When Ag2CdGeTe4 (I-4) is calculated with r2SCAN+rVV10, quasi-harmonic to first order, the mean linear thermal expansion at 300 K by r2SCAN is 5.4 10⁻⁶/K, the mean linear thermal expansion from 300 to 1000 K by r2SCAN is 5.7 10⁻⁶/K, the mean Grüneisen parameter at 300 K by r2SCAN is 0.58 and the thermal pressure coefficient at 300 K by r2SCAN is 0.73 MPa/K.
Experiment gives AlCTi3 (Pm-3m) a bulk modulus of 140.4 GPa (powder). We ran r2SCAN on perovskite AlCTi3 and found that its bulk modulus is 162 GPa.
Measurements on RhP2 (P21/c) find an optical gap of 1.0 eV (300 K, direct, approximate). When arsenopyrite-type rhodium diphosphide (P21/c) is calculated with HSE06, the calculated band gap is 0.82 eV.
We ran r2SCAN+U on InMoO4 (Cmmm) and found that its energy of formation is -1.96 eV/atom.
We ran r2SCAN on Al2CaZn2 (I4/mmm) and found that its calculated band gap is 0.00 eV.
We ran r2SCAN+rVV10 on La2SnAs (R-3m) and found that its volume is 32.0 Å³/atom.
Experiment gives InSe (R3m) a density of 5.59 g/cm³ (rhombohedral). We ran r2SCAN+rVV10 on γ-indium monoselenide (R3m) and found that its density is 5.47 g/cm³, its energy above competing phases is -42 meV/atom and its cohesive energy is 3.33 eV/atom.
When Tl on Cd's site in Cd3BeSe4 (P-43m) is calculated with the study of a defect (r2SCAN+rVV10, against HSE06's band edges, with one trapped carrier's self-interaction removed), the defect's formation energy in mid-gap, under the growth that favours it is 0.36 eV.
We ran r2SCAN+rVV10 on S6Sb3Y (P21/m) and found that its density is 4.40 g/cm³, its energy above competing phases is 4 meV/atom and its cohesive energy is 3.94 eV/atom.
When the (111) BHfRu3 surface (Pm-3m) is calculated with r2SCAN, the work function is 4.97 eV.
We ran r2SCAN+rVV10 on the (101) surface of ZrIn (P4/mmm) and found that its work function is 4.23 eV.
When népouite (nickel silicate hydroxide) (P31m) is calculated with r2SCAN+U+rVV10, the exfoliation energy is 38.07 meV/Å².
When pyroxene CoGe2O6Sr is calculated with HSE06, the calculated least direct gap is 3.51 eV.
When the neutral copper vacancy in CuGaSSe (Cc) is calculated with r2SCAN, the change of the net moment by a vacancy is 0.00 μB.
When Ti24BN15 (R3) (no spin) is calculated with r2SCAN, the volume is 11.2 Å³/atom.
We ran a hydrogen-like model (on r2SCAN's band mass) on a substitutional lead impurity at the tantalum site in HfN3Ta (Pnma) (remark: a hydrogen-like estimate) and found that its defect's acceptor level, above the valence-band top is 0.00 eV and its defect's deepest level, from the nearer band edge is 0.00 eV.
We ran r2SCAN+rVV10 on the (110) ordered ZnTe0.5Se0.5 surface (I-42d) and found that its surface energy is 0.48 J/m2.
When the (201) Co3Fe2Th surface (Cmmm) is calculated with r2SCAN, the work function is 3.75 eV.
When NbCuAl (Amm2) is calculated with r2SCAN, the root-mean-square Fermi velocity is 2.47 10⁵ m/s, the plasma frequency along a is 2.89 eV, the plasma frequency along b is 1.98 eV and the plasma frequency along c is 1.86 eV.
We ran r2SCAN+rVV10 on AlCuHg2Te4 (Pmn21) and found that its density is 6.80 g/cm³, its energy above competing phases is 7 meV/atom and its cohesive energy is 2.69 eV/atom.
When Ba24Nb15O64Te (R3m) is calculated with r2SCAN, the energy of formation is -3.09 eV/atom.
When PrCd3P3 (P63/mmc) is calculated with HSE06 (remark: 4f levels left out), the calculated least direct gap is 1.50 eV.
We ran r2SCAN on TiHCl (R-3m) and found that its net moment is 0.00 μB/atom.
When Be4Ni5Zn (P4/mmm) is calculated with r2SCAN, the volume is 9.2 Å³/atom.